Compound	Symmetry	Case	Functional	Remark	Result	observed
Zr3Hf2O10	R-3m	+2% equibiaxial strain in (0001)	SevenNet-l3i5 (machine-learned potential)	-	energy relative to the unstrained cell 7.346 meV/atom; mean in-plane stress, positive in tension 5.153 GPa	-
Mo3VS8	P-6m2	-	rev-vdW-DF2	-	density of states within about 0.4 eV of the Fermi level 0.176 states/eV per atom; spin polarisation near the Fermi level -15.39 %; largest spin moment on one atom 0.664 μB	-
Cu2CsBr3	Cmcm	external pressure of 3 GPa	DFT-PBEsol	without LO-TO splitting	top optical phonon 217 cm-1	-
InCuP2Se6	-	free-standing 2D crystal	DFT-PBEsol	-	ionization energy 5.04 eV	-
SiGe3O8	P3m1	-	revPBE	-	hole mass (harmonic mean over directions) 2.147 m_e	-
YbC6	P63/mmc	-2.25% equibiaxial strain in (0001)	DFT-PBEsol	-	lowest optical phonon at the zone centre (negative if imaginary) 56.60 cm⁻¹	-
orthorhombic PtSi	Pnma	-	DFT-PBE	-	energy of formation -0.67 eV/atom	formation enthalpy = -120 kJ/mol, or -0.62 eV/atom (298.15 K)
Sb2Te3	-	free-standing 2D crystal, biaxial strain ε∥ = +0.5%	PET-MAD-S 1.6 (machine-learned potential)	-	energy relative to the unstrained cell 0.325 meV/atom; mean in-plane stress, positive in tension 0.326 N/m	-
HfAl2SrO6	R32	-	DFT-r2SCAN	-	lattice constant a 5.250 Å; lattice constant c 12.76 Å; density 6.802 g/cm³; mean distance to the nearest neighbour 1.953 Å; shortest distance from Al to its first shell of neighbours 1.848 Å; longest distance from Al to its first shell of neighbours 1.962 Å	-
ZnSiN2	R3m	(0001) plane strained biaxially by +1.5%, remaining dimensions unchanged	GW (G0W0@PBE)	-	calculated smallest direct gap 1.560 eV	-
Ba2TiZrO6	P4/mmm	at 6 GPa	DFT-PBE	-	calculated band gap 1.89 eV	Ba2TiZrO6 (alloy, Pm-3m) at ambient pressure: band gap = 3.3 eV (diffuse reflectance)
ReCrO4	Immm	+1.5% uniaxial strain along [001]	DFT-PBE	-	calculated band gap 0.00 eV	-
Zn3Cd3S4Se2	P3m1	-	PET-OMAD-S (machine-learned potential)	-	energy of formation -0.66 eV/atom	-
WTiO5	Pmm2	-1.6% axial strain in the [010] direction	DFT-r2SCAN	-	energy relative to the unstrained cell 2.588 meV/atom; uniaxial stress, positive in tension -3.654 GPa	-
TiHfGe2Si2	C2	-	DFT (LDA)	-	calculated band gap 0.00 eV	-
InScYN3	P3m1	-	GW (G0W0@PBEsol)	-	calculated band gap 2.06 eV	-
CoSi2	I4/mmm	-	DFT-PBE	-	density of states within about 0.2 eV of the Fermi level 0.368 states/eV per atom; mean Fermi velocity 5.689 10⁵ m/s; energy relative to the Cmce structure 317.0 meV/atom	-
PtTiSe2Te2	-	free-standing 2D crystal, uniaxial strain εxx = +2%, x ∥ shortest lattice vector	DFT-PBEsol	doubtful	work function 4.35 eV	-
IrRuEu2Ge2	Pmc21	-	PBE+U	-	energy of formation -0.45 eV/atom	-
Si2GeSn	Pm	+4.5% biaxial strain in the (010) plane, other dimensions held	DFT-r2SCAN	-	lowest optical phonon at the zone centre (negative if imaginary) 57.20 cm⁻¹	-
Sn3HfSe6S2	-	free-standing 2D crystal, biaxial strain ε∥ = -1.5%	DFT-r2SCAN	-	ionization energy 6.34 eV	-
Li2TaNbO6	C2	-	DFT-PBE	-	volume 12.5 Å³/atom	-
AlGaO3	R3	-	DFT-PBEsol	-	volume 9.1 Å³/atom	-
Mo2W2Se3Te5	P3m1	+1% axial strain in the [0001] direction	rev-vdW-DF2	-	lattice constant a 3.442 Å; lattice constant c 27.69 Å; density 8.383 g/cm³; mean distance to the nearest neighbour 2.658 Å; shortest distance from Mo to its first shell of neighbours 2.562 Å; longest distance from Mo to its first shell of neighbours 2.725 Å	-
Zn2FeW	P4/mmm	-	PET-OMat-S (machine-learned potential)	-	lowest optical phonon at the zone centre (negative if imaginary) 87.74 cm⁻¹	-
Ni2CoPtGe2Si2	Pm	-1.5% equibiaxial strain in (010)	DFT-r2SCAN	-	calculated band gap 0.00 eV	-
Zn2SSe	P-4m2	-	PBE+D3	doubtful: it includes the strain energy of another functional's geometry	energy relative to the P3m1 structure -4.81 meV/atom	-
Pd	Fm-3m	-	DFT-PBE	-	density 11.54 g/cm³; mean distance to the nearest neighbour 2.787 Å; lattice constant a 3.942 Å; mean distance from the Pd site to its 12 nearest neighbours 2.787 Å	density = 12.02 g/cm³ (at STP), a = 3.893 Å (diffraction)
SnMn2CaO6	Amm2	-	PBE+U	-	net moment 0.72 μB/atom	-
PdNi3	Fm-3m	external pressure of 7.5 GPa	DFT-PBE	-	net moment 0.51 μB/atom	Ni0.75Pd0.25 (alloy, Fm-3m) at ambient pressure: saturation moment per atom = 0.59 μB
zircon-type ZrSiO4	-	-1.5% axial strain in the [110] direction	DFT-PBE	-	energy relative to the unstrained cell 1.249 meV/atom; uniaxial stress, positive in tension -2.200 GPa	-
CuAu2Co	C2/m	-	EAM (force field)	-	shear modulus (Hill average) 40.33 GPa; Young's modulus (Hill average) 111.3 GPa; Poisson's ratio (Hill average) 0.380; longitudinal speed of sound in a polycrystal 3.736 km/s; transverse speed of sound in a polycrystal 1.645 km/s; elastic Debye temperature 227.3 K	-